According to PBEsol, Ba3Ga3NbSi2O14 (P321) (temperature: 300) has a κ_L in the highest-conductivity direction (BTE, PBEsol, 300 K) of 2.98 W m-1 K-1, an average lattice thermal conductivity of the isotopically pure crystal at 300 K (BTE, PBEsol) of 2.31 W m-1 K-1, a relative contribution of four-phonon processes to the scattering of heat-carrying modes at 300 K, from the Boltzmann transport equation with the PBEsol functional of 9.8 %, a phonon mean free path at 50% cumulative lattice thermal conductivity at 300 K (BTE, PBEsol) of 31.2 nm, an a-axis lattice thermal conductivity at 300 K (BTE, PBEsol) of 1.96 W m-1 K-1 and a PBEsol phonon thermal conductivity in the b direction at 300 K from Boltzmann transport theory of 1.96 W m-1 K-1.

At the PBEsol level, TiSn4O10 (P-421m) (temperature: 300) shows a κ_L in the highest-conductivity direction (BTE, PBEsol, 300 K) of 6.43 W m-1 K-1, an average lattice thermal conductivity of the isotopically pure crystal at 300 K (BTE, PBEsol) of 6.14 W m-1 K-1, a relative contribution of four-phonon processes to the scattering of heat-carrying modes at 300 K, from the Boltzmann transport equation with the PBEsol functional of 16.0 %, a phonon mean free path at 50% cumulative lattice thermal conductivity at 300 K (BTE, PBEsol) of 18.0 nm, an a-axis lattice thermal conductivity at 300 K (BTE, PBEsol) of 6.43 W m-1 K-1 and a PBEsol phonon thermal conductivity in the b direction at 300 K from Boltzmann transport theory of 6.43 W m-1 K-1.

According to PBEsol, tetragonal thallium gallium ditelluride (TlGaTe2) (No. 140) (temperature: 300) has a κ_L in the highest-conductivity direction (BTE, PBEsol, 300 K) of 1.04 W m-1 K-1, an average lattice thermal conductivity of the isotopically pure crystal at 300 K (BTE, PBEsol) of 0.55 W m-1 K-1, a relative contribution of four-phonon processes to the scattering of heat-carrying modes at 300 K, from the Boltzmann transport equation with the PBEsol functional of 28.6 %, a phonon mean free path at 50% cumulative lattice thermal conductivity at 300 K (BTE, PBEsol) of 3.4 nm, an a-axis lattice thermal conductivity at 300 K (BTE, PBEsol) of 0.29 W m-1 K-1 and a PBEsol phonon thermal conductivity in the b direction at 300 K from Boltzmann transport theory of 0.29 W m-1 K-1. Measurements on it find a thermal conductivity of 0.5 W/(m K) (TlSe type).

At the PBEsol level, trigonal Mg2SrSb2 (No. 164) (temperature: 300, grain: 20) shows a κ_L in the highest-conductivity direction (BTE, PBEsol, 300 K) of 6.47 W m-1 K-1, an average lattice thermal conductivity of the isotopically pure crystal at 300 K (BTE, PBEsol) of 6.51 W m-1 K-1, a relative contribution of four-phonon processes to the scattering of heat-carrying modes at 300 K, from the Boltzmann transport equation with the PBEsol functional of 12.6 %, a phonon mean free path at 50% cumulative lattice thermal conductivity at 300 K (BTE, PBEsol) of 34.6 nm, an a-axis lattice thermal conductivity at 300 K (BTE, PBEsol) of 6.47 W m-1 K-1 and a PBEsol phonon thermal conductivity in the b direction at 300 K from Boltzmann transport theory of 6.47 W m-1 K-1.

At the PBEsol level, zinc-blende GaAs (F-43m) (temperature: 300) shows a κ_L in the highest-conductivity direction (BTE, PBEsol, 300 K) of 38.03 W m-1 K-1, an average lattice thermal conductivity of the isotopically pure crystal at 300 K (BTE, PBEsol) of 38.72 W m-1 K-1, a relative contribution of four-phonon processes to the scattering of heat-carrying modes at 300 K, from the Boltzmann transport equation with the PBEsol functional of 11.8 %, a phonon mean free path at 50% cumulative lattice thermal conductivity at 300 K (BTE, PBEsol) of 242.1 nm, an a-axis lattice thermal conductivity at 300 K (BTE, PBEsol) of 38.03 W m-1 K-1 and a PBEsol phonon thermal conductivity in the b direction at 300 K from Boltzmann transport theory of 38.03 W m-1 K-1. As measured, it has a thermal conductivity of 45 W/(m K) (300 K).

According to PBEsol, cubic ordered Ge0.125Si0.875 (No. 215) (temperature: 300) has a κ_L in the highest-conductivity direction (BTE, PBEsol, 300 K) of 54.00 W m-1 K-1, an average lattice thermal conductivity of the isotopically pure crystal at 300 K (BTE, PBEsol) of 59.02 W m-1 K-1, a relative contribution of four-phonon processes to the scattering of heat-carrying modes at 300 K, from the Boltzmann transport equation with the PBEsol functional of 6.4 %, a phonon mean free path at 50% cumulative lattice thermal conductivity at 300 K (BTE, PBEsol) of 324.0 nm, an a-axis lattice thermal conductivity at 300 K (BTE, PBEsol) of 54.00 W m-1 K-1 and a PBEsol phonon thermal conductivity in the b direction at 300 K from Boltzmann transport theory of 54.00 W m-1 K-1.

At the PBEsol level, trigonal Mg2BaP2 (No. 164) (temperature: 300) shows a κ_L in the highest-conductivity direction (BTE, PBEsol, 300 K) of 6.21 W m-1 K-1, an average lattice thermal conductivity of the isotopically pure crystal at 300 K (BTE, PBEsol) of 5.83 W m-1 K-1, a relative contribution of four-phonon processes to the scattering of heat-carrying modes at 300 K, from the Boltzmann transport equation with the PBEsol functional of 4.4 %, a phonon mean free path at 50% cumulative lattice thermal conductivity at 300 K (BTE, PBEsol) of 50.8 nm, an a-axis lattice thermal conductivity at 300 K (BTE, PBEsol) of 6.21 W m-1 K-1 and a PBEsol phonon thermal conductivity in the b direction at 300 K from Boltzmann transport theory of 6.21 W m-1 K-1.

At the PBEsol level, orthorhombic ZnGeAsP (No. 24) (temperature: 300) shows a κ_L in the highest-conductivity direction (BTE, PBEsol, 300 K) of 21.32 W m-1 K-1, an average lattice thermal conductivity of the isotopically pure crystal at 300 K (BTE, PBEsol) of 20.99 W m-1 K-1, a relative contribution of four-phonon processes to the scattering of heat-carrying modes at 300 K, from the Boltzmann transport equation with the PBEsol functional of 9.0 %, a phonon mean free path at 50% cumulative lattice thermal conductivity at 300 K (BTE, PBEsol) of 309.0 nm, an a-axis lattice thermal conductivity at 300 K (BTE, PBEsol) of 19.87 W m-1 K-1 and a PBEsol phonon thermal conductivity in the b direction at 300 K from Boltzmann transport theory of 21.32 W m-1 K-1.

At the PBEsol level, tetragonal AlHg2AgTe4 (No. 121) (temperature: 300) shows a κ_L in the highest-conductivity direction (BTE, PBEsol, 300 K) of 1.17 W m-1 K-1, an average lattice thermal conductivity of the isotopically pure crystal at 300 K (BTE, PBEsol) of 1.09 W m-1 K-1, a relative contribution of four-phonon processes to the scattering of heat-carrying modes at 300 K, from the Boltzmann transport equation with the PBEsol functional of 34.0 %, a phonon mean free path at 50% cumulative lattice thermal conductivity at 300 K (BTE, PBEsol) of 73.4 nm, an a-axis lattice thermal conductivity at 300 K (BTE, PBEsol) of 1.17 W m-1 K-1 and a PBEsol phonon thermal conductivity in the b direction at 300 K from Boltzmann transport theory of 1.17 W m-1 K-1.

According to PBEsol, cubic mercuric telluride (No. 216) (temperature: 300) (remark: without scattering by electrons) has a κ_L in the highest-conductivity direction (BTE, PBEsol, 300 K) of 1.91 W m-1 K-1, an average lattice thermal conductivity of the isotopically pure crystal at 300 K (BTE, PBEsol) of 1.92 W m-1 K-1, an a-axis lattice thermal conductivity at 300 K (BTE, PBEsol) of 1.91 W m-1 K-1, a PBEsol phonon thermal conductivity in the b direction at 300 K from Boltzmann transport theory of 1.91 W m-1 K-1 and a PBEsol phonon thermal conductivity in the c direction at 300 K from the Boltzmann transport equation of 1.91 W m-1 K-1. Experimentally, it has a thermal conductivity of 0.02 W/(cm K).

According to PBEsol, orthorhombic Os2Ge3 (No. 60) (temperature: 300) has a κ_L in the highest-conductivity direction (BTE, PBEsol, 300 K) of 4.54 W m-1 K-1, an average lattice thermal conductivity of the isotopically pure crystal at 300 K (BTE, PBEsol) of 3.93 W m-1 K-1, a relative contribution of four-phonon processes to the scattering of heat-carrying modes at 300 K, from the Boltzmann transport equation with the PBEsol functional of 4.9 %, a phonon mean free path at 50% cumulative lattice thermal conductivity at 300 K (BTE, PBEsol) of 59.5 nm, an a-axis lattice thermal conductivity at 300 K (BTE, PBEsol) of 3.35 W m-1 K-1 and a PBEsol phonon thermal conductivity in the b direction at 300 K from Boltzmann transport theory of 3.74 W m-1 K-1.

According to PBEsol, cubic ordered ZnTe0.75Se0.25 (No. 215) (temperature: 300) has a κ_L in the highest-conductivity direction (BTE, PBEsol, 300 K) of 12.92 W m-1 K-1, an average lattice thermal conductivity of the isotopically pure crystal at 300 K (BTE, PBEsol) of 13.30 W m-1 K-1, a relative contribution of four-phonon processes to the scattering of heat-carrying modes at 300 K, from the Boltzmann transport equation with the PBEsol functional of 19.1 %, a phonon mean free path at 50% cumulative lattice thermal conductivity at 300 K (BTE, PBEsol) of 263.2 nm, an a-axis lattice thermal conductivity at 300 K (BTE, PBEsol) of 12.92 W m-1 K-1 and a PBEsol phonon thermal conductivity in the b direction at 300 K from Boltzmann transport theory of 12.92 W m-1 K-1.

According to PBEsol, monoclinic ordered CuTe0.5Se1.5 (No. 9) (temperature: 300) has a κ_L in the highest-conductivity direction (BTE, PBEsol, 300 K) of 0.77 W m-1 K-1, an average lattice thermal conductivity of the isotopically pure crystal at 300 K (BTE, PBEsol) of 0.63 W m-1 K-1, a relative contribution of four-phonon processes to the scattering of heat-carrying modes at 300 K, from the Boltzmann transport equation with the PBEsol functional of 19.3 %, a phonon mean free path at 50% cumulative lattice thermal conductivity at 300 K (BTE, PBEsol) of 15.5 nm, an a-axis lattice thermal conductivity at 300 K (BTE, PBEsol) of 0.73 W m-1 K-1 and a PBEsol phonon thermal conductivity in the b direction at 300 K from Boltzmann transport theory of 0.55 W m-1 K-1.

At the PBEsol level, stannite CuZn2GaSe4 (I-42m) (temperature: 300) shows a κ_L in the highest-conductivity direction (BTE, PBEsol, 300 K) of 11.02 W m-1 K-1, an average lattice thermal conductivity of the isotopically pure crystal at 300 K (BTE, PBEsol) of 10.98 W m-1 K-1, a relative contribution of four-phonon processes to the scattering of heat-carrying modes at 300 K, from the Boltzmann transport equation with the PBEsol functional of 14.8 %, a phonon mean free path at 50% cumulative lattice thermal conductivity at 300 K (BTE, PBEsol) of 187.6 nm, an a-axis lattice thermal conductivity at 300 K (BTE, PBEsol) of 10.63 W m-1 K-1 and a PBEsol phonon thermal conductivity in the b direction at 300 K from Boltzmann transport theory of 10.63 W m-1 K-1.

At the PBEsol level, tetragonal Sn2CdBeP4 (No. 82) (temperature: 300) shows a κ_L in the highest-conductivity direction (BTE, PBEsol, 300 K) of 18.81 W m-1 K-1, an average lattice thermal conductivity of the isotopically pure crystal at 300 K (BTE, PBEsol) of 19.11 W m-1 K-1, a relative contribution of four-phonon processes to the scattering of heat-carrying modes at 300 K, from the Boltzmann transport equation with the PBEsol functional of 9.6 %, a phonon mean free path at 50% cumulative lattice thermal conductivity at 300 K (BTE, PBEsol) of 420.4 nm, an a-axis lattice thermal conductivity at 300 K (BTE, PBEsol) of 18.81 W m-1 K-1 and a PBEsol phonon thermal conductivity in the b direction at 300 K from Boltzmann transport theory of 18.81 W m-1 K-1.

According to PBEsol, tetragonal ordered HgTe0.25Se0.5S0.25 (No. 121) (temperature: 300) (remark: without scattering by electrons) has a κ_L in the highest-conductivity direction (BTE, PBEsol, 300 K) of 0.79 W m-1 K-1, an average lattice thermal conductivity of the isotopically pure crystal at 300 K (BTE, PBEsol) of 0.78 W m-1 K-1, an a-axis lattice thermal conductivity at 300 K (BTE, PBEsol) of 0.79 W m-1 K-1, a PBEsol phonon thermal conductivity in the b direction at 300 K from Boltzmann transport theory of 0.79 W m-1 K-1 and a PBEsol phonon thermal conductivity in the c direction at 300 K from the Boltzmann transport equation of 0.74 W m-1 K-1.

At the PBEsol level, hollandite-type manganese(IV) oxide (temperature: 300) (remark: without scattering by spins) shows a κ_L in the highest-conductivity direction (BTE, PBEsol, 300 K) of 81.04 W m-1 K-1, an average lattice thermal conductivity of the isotopically pure crystal at 300 K (BTE, PBEsol) of 47.72 W m-1 K-1, an a-axis lattice thermal conductivity at 300 K (BTE, PBEsol) of 30.99 W m-1 K-1, a PBEsol phonon thermal conductivity in the b direction at 300 K from Boltzmann transport theory of 30.99 W m-1 K-1 and a PBEsol phonon thermal conductivity in the c direction at 300 K from the Boltzmann transport equation of 81.04 W m-1 K-1. Measurements on it find a thermal conductivity of 0.65 W/(m K) (α, 300 K, n-type, hydrothermally synthesized sample).

According to PBEsol, pseudowollastonite-type strontium metagermanate (temperature: 300) has a κ_L in the highest-conductivity direction (BTE, PBEsol, 300 K) of 2.39 W m-1 K-1, an average lattice thermal conductivity of the isotopically pure crystal at 300 K (BTE, PBEsol) of 1.90 W m-1 K-1, a relative contribution of four-phonon processes to the scattering of heat-carrying modes at 300 K, from the Boltzmann transport equation with the PBEsol functional of 9.0 %, a phonon mean free path at 50% cumulative lattice thermal conductivity at 300 K (BTE, PBEsol) of 24.6 nm, an a-axis lattice thermal conductivity at 300 K (BTE, PBEsol) of 1.68 W m-1 K-1 and a PBEsol phonon thermal conductivity in the b direction at 300 K from Boltzmann transport theory of 1.63 W m-1 K-1.

According to PBEsol, orthorhombic nickel orthoarsenate (temperature: 300, grain: 50) (remark: without scattering by spins) has a κ_L in the highest-conductivity direction (BTE, PBEsol, 300 K) of 15.59 W m-1 K-1, an average lattice thermal conductivity of the isotopically pure crystal at 300 K (BTE, PBEsol) of 13.93 W m-1 K-1, an a-axis lattice thermal conductivity at 300 K (BTE, PBEsol) of 14.25 W m-1 K-1, a PBEsol phonon thermal conductivity in the b direction at 300 K from Boltzmann transport theory of 11.62 W m-1 K-1 and a PBEsol phonon thermal conductivity in the c direction at 300 K from the Boltzmann transport equation of 15.59 W m-1 K-1.

According to PBEsol, zircon-type hafnium orthosilicate (temperature: 300, grain: 20) has a κ_L in the highest-conductivity direction (BTE, PBEsol, 300 K) of 20.94 W m-1 K-1, an average lattice thermal conductivity of the isotopically pure crystal at 300 K (BTE, PBEsol) of 19.60 W m-1 K-1, a relative contribution of four-phonon processes to the scattering of heat-carrying modes at 300 K, from the Boltzmann transport equation with the PBEsol functional of 3.4 %, a phonon mean free path at 50% cumulative lattice thermal conductivity at 300 K (BTE, PBEsol) of 88.0 nm, an a-axis lattice thermal conductivity at 300 K (BTE, PBEsol) of 18.75 W m-1 K-1 and a PBEsol phonon thermal conductivity in the b direction at 300 K from Boltzmann transport theory of 18.75 W m-1 K-1. In experiments on it, the thermal conductivity is 13.3 W/(m K) (polycrystal, 97.6% dense, 303 K, laser flash and hot disk).

At the PBEsol level, cubic TiFe2Si (No. 225) (temperature: 300) shows a κ_L in the highest-conductivity direction (BTE, PBEsol, 300 K) of 62.85 W m-1 K-1, an average lattice thermal conductivity of the isotopically pure crystal at 300 K (BTE, PBEsol) of 76.28 W m-1 K-1, a relative contribution of four-phonon processes to the scattering of heat-carrying modes at 300 K, from the Boltzmann transport equation with the PBEsol functional of 7.3 %, a phonon mean free path at 50% cumulative lattice thermal conductivity at 300 K (BTE, PBEsol) of 41.6 nm, an a-axis lattice thermal conductivity at 300 K (BTE, PBEsol) of 62.85 W m-1 K-1 and a PBEsol phonon thermal conductivity in the b direction at 300 K from Boltzmann transport theory of 62.85 W m-1 K-1.

According to PBEsol, rhombohedral ordered MgTe0.5Se0.5 (No. 160) (temperature: 300) has a κ_L in the highest-conductivity direction (BTE, PBEsol, 300 K) of 9.24 W m-1 K-1, an average lattice thermal conductivity of the isotopically pure crystal at 300 K (BTE, PBEsol) of 8.95 W m-1 K-1, a relative contribution of four-phonon processes to the scattering of heat-carrying modes at 300 K, from the Boltzmann transport equation with the PBEsol functional of 18.7 %, a phonon mean free path at 50% cumulative lattice thermal conductivity at 300 K (BTE, PBEsol) of 63.6 nm, an a-axis lattice thermal conductivity at 300 K (BTE, PBEsol) of 9.24 W m-1 K-1 and a PBEsol phonon thermal conductivity in the b direction at 300 K from Boltzmann transport theory of 9.24 W m-1 K-1.

According to PBEsol, chalcopyrite ZnSiAs2 (I-42d) (temperature: 300) has a κ_L in the highest-conductivity direction (BTE, PBEsol, 300 K) of 20.03 W m-1 K-1, an average lattice thermal conductivity of the isotopically pure crystal at 300 K (BTE, PBEsol) of 19.83 W m-1 K-1, a relative contribution of four-phonon processes to the scattering of heat-carrying modes at 300 K, from the Boltzmann transport equation with the PBEsol functional of 12.4 %, a phonon mean free path at 50% cumulative lattice thermal conductivity at 300 K (BTE, PBEsol) of 279.3 nm, an a-axis lattice thermal conductivity at 300 K (BTE, PBEsol) of 20.03 W m-1 K-1 and a PBEsol phonon thermal conductivity in the b direction at 300 K from Boltzmann transport theory of 20.03 W m-1 K-1. Experiment gives it a thermal conductivity of 0.14 W/(cm K) (300 K).

According to PBEsol, chalcopyrite SnBeAs2 (temperature: 300) has a κ_L in the highest-conductivity direction (BTE, PBEsol, 300 K) of 24.22 W m-1 K-1, an average lattice thermal conductivity of the isotopically pure crystal at 300 K (BTE, PBEsol) of 24.22 W m-1 K-1, a relative contribution of four-phonon processes to the scattering of heat-carrying modes at 300 K, from the Boltzmann transport equation with the PBEsol functional of 8.5 %, a phonon mean free path at 50% cumulative lattice thermal conductivity at 300 K (BTE, PBEsol) of 297.3 nm, an a-axis lattice thermal conductivity at 300 K (BTE, PBEsol) of 24.22 W m-1 K-1 and a PBEsol phonon thermal conductivity in the b direction at 300 K from Boltzmann transport theory of 24.22 W m-1 K-1.

According to PBEsol, AgCuCdSiTe4 (I-4) (temperature: 300) has a κ_L in the highest-conductivity direction (BTE, PBEsol, 300 K) of 2.56 W m-1 K-1, an average lattice thermal conductivity of the isotopically pure crystal at 300 K (BTE, PBEsol) of 2.47 W m-1 K-1, a relative contribution of four-phonon processes to the scattering of heat-carrying modes at 300 K, from the Boltzmann transport equation with the PBEsol functional of 20.7 %, a phonon mean free path at 50% cumulative lattice thermal conductivity at 300 K (BTE, PBEsol) of 109.9 nm, an a-axis lattice thermal conductivity at 300 K (BTE, PBEsol) of 2.56 W m-1 K-1 and a PBEsol phonon thermal conductivity in the b direction at 300 K from Boltzmann transport theory of 2.56 W m-1 K-1.

At the PBEsol level, TlSe-type thallium indium telluride (temperature: 300) shows a κ_L in the highest-conductivity direction (BTE, PBEsol, 300 K) of 0.84 W m-1 K-1, an average lattice thermal conductivity of the isotopically pure crystal at 300 K (BTE, PBEsol) of 0.46 W m-1 K-1, a relative contribution of four-phonon processes to the scattering of heat-carrying modes at 300 K, from the Boltzmann transport equation with the PBEsol functional of 28.0 %, a phonon mean free path at 50% cumulative lattice thermal conductivity at 300 K (BTE, PBEsol) of 3.3 nm, an a-axis lattice thermal conductivity at 300 K (BTE, PBEsol) of 0.27 W m-1 K-1 and a PBEsol phonon thermal conductivity in the b direction at 300 K from Boltzmann transport theory of 0.27 W m-1 K-1. As measured, it has a thermal conductivity of 0.5 W/(m K) (TlSe type).

According to PBEsol, orthorhombic AlKSb4 (No. 62) (temperature: 300) has a κ_L in the highest-conductivity direction (BTE, PBEsol, 300 K) of 1.79 W m-1 K-1, an average lattice thermal conductivity of the isotopically pure crystal at 300 K (BTE, PBEsol) of 0.90 W m-1 K-1, a relative contribution of four-phonon processes to the scattering of heat-carrying modes at 300 K, from the Boltzmann transport equation with the PBEsol functional of 17.5 %, a phonon mean free path at 50% cumulative lattice thermal conductivity at 300 K (BTE, PBEsol) of 9.2 nm, an a-axis lattice thermal conductivity at 300 K (BTE, PBEsol) of 0.46 W m-1 K-1 and a PBEsol phonon thermal conductivity in the b direction at 300 K from Boltzmann transport theory of 1.79 W m-1 K-1.

At the PBEsol level, trigonal potassium nickel(IV) periodate (KNiIO6) (No. 149) (temperature: 300, grain: 50) shows a κ_L in the highest-conductivity direction (BTE, PBEsol, 300 K) of 10.59 W m-1 K-1, an average lattice thermal conductivity of the isotopically pure crystal at 300 K (BTE, PBEsol) of 7.55 W m-1 K-1, a relative contribution of four-phonon processes to the scattering of heat-carrying modes at 300 K, from the Boltzmann transport equation with the PBEsol functional of 12.6 %, a phonon mean free path at 50% cumulative lattice thermal conductivity at 300 K (BTE, PBEsol) of 23.1 nm, an a-axis lattice thermal conductivity at 300 K (BTE, PBEsol) of 10.59 W m-1 K-1 and a PBEsol phonon thermal conductivity in the b direction at 300 K from Boltzmann transport theory of 10.59 W m-1 K-1.

At the PBEsol level, tetragonal NpLi4O5 (No. 87) (temperature: 300) (remark: without scattering by spins) shows a κ_L in the highest-conductivity direction (BTE, PBEsol, 300 K) of 4.12 W m-1 K-1, an average lattice thermal conductivity of the isotopically pure crystal at 300 K (BTE, PBEsol) of 3.81 W m-1 K-1, an a-axis lattice thermal conductivity at 300 K (BTE, PBEsol) of 3.63 W m-1 K-1, a PBEsol phonon thermal conductivity in the b direction at 300 K from Boltzmann transport theory of 3.63 W m-1 K-1 and a PBEsol phonon thermal conductivity in the c direction at 300 K from the Boltzmann transport equation of 4.12 W m-1 K-1.

At the PBEsol level, orthorhombic Y2BaS4 (No. 62) (temperature: 300) shows a κ_L in the highest-conductivity direction (BTE, PBEsol, 300 K) of 4.49 W m-1 K-1, an average lattice thermal conductivity of the isotopically pure crystal at 300 K (BTE, PBEsol) of 2.94 W m-1 K-1, a relative contribution of four-phonon processes to the scattering of heat-carrying modes at 300 K, from the Boltzmann transport equation with the PBEsol functional of 4.7 %, a phonon mean free path at 50% cumulative lattice thermal conductivity at 300 K (BTE, PBEsol) of 32.9 nm, an a-axis lattice thermal conductivity at 300 K (BTE, PBEsol) of 2.10 W m-1 K-1 and a PBEsol phonon thermal conductivity in the b direction at 300 K from Boltzmann transport theory of 4.49 W m-1 K-1.

According to PBEsol, rock-salt yttrium mononitride (No. 225) (temperature: 300) (remark: without scattering by electrons) has a κ_L in the highest-conductivity direction (BTE, PBEsol, 300 K) of 21.09 W m-1 K-1, an average lattice thermal conductivity of the isotopically pure crystal at 300 K (BTE, PBEsol) of 21.09 W m-1 K-1, an a-axis lattice thermal conductivity at 300 K (BTE, PBEsol) of 21.09 W m-1 K-1, a PBEsol phonon thermal conductivity in the b direction at 300 K from Boltzmann transport theory of 21.09 W m-1 K-1 and a PBEsol phonon thermal conductivity in the c direction at 300 K from the Boltzmann transport equation of 21.09 W m-1 K-1.

According to PBEsol, MoO(PO4) (Cc) (temperature: 300) (remark: without scattering by spins) has a κ_L in the highest-conductivity direction (BTE, PBEsol, 300 K) of 6.06 W m-1 K-1, an average lattice thermal conductivity of the isotopically pure crystal at 300 K (BTE, PBEsol) of 4.18 W m-1 K-1, an a-axis lattice thermal conductivity at 300 K (BTE, PBEsol) of 5.98 W m-1 K-1, a PBEsol phonon thermal conductivity in the b direction at 300 K from Boltzmann transport theory of 2.44 W m-1 K-1 and a PBEsol phonon thermal conductivity in the c direction at 300 K from the Boltzmann transport equation of 4.83 W m-1 K-1.